Simulation summary

GGA-PBEsol run on monoclinic AgCu2K3C6 (space group C2/m, No. 12) (remark: doubtful: it relaxed to a cell whose proportions differ from the given one's by over 8%) finished: volume per atom = 22.4 A^3/atom
r²SCAN+rVV10 run on monoclinic ordered ZrS1.5Se0.5 (space group Pm, No. 6) finished: volume per atom = 23.4 A^3/atom
OFR2 run on Pd4Se (space group P-421c), +2.4% uniaxial strain along [001] finished: volume per atom = 15.6 A^3/atom
GFN1-xTB (tight binding) run on trigonal ordered Si0.5Ge0.25Sn0.25 (space group P3m1, No. 156) finished: volume per atom = 24.5 A^3/atom
PET-MAD-S 1.6 (machine-learned potential) run on orthorhombic indium vanadate finished: volume per atom = 13.6 A^3/atom [observed: volume 13.53 Å³/atom (diffraction)]
GGA-PBEsol run on 9R-BaRuO3 (space group R-3m), +0.8% uniaxial strain along [0001] finished: volume per atom = 13.5 A^3/atom [observed: unstrained BaRuO3 (R-3m): volume 13.78 Å³/atom (diffraction)]
GGA-PBEsol run on Ga2Al5As2Sb5 (space group R3m), +2.4% uniaxial strain along [0001] finished: volume per atom = 27.5 A^3/atom
AM05 run on hexagonal BaRbSb (space group P6_3/mmc, No. 194) finished: volume per atom = 39.6 A^3/atom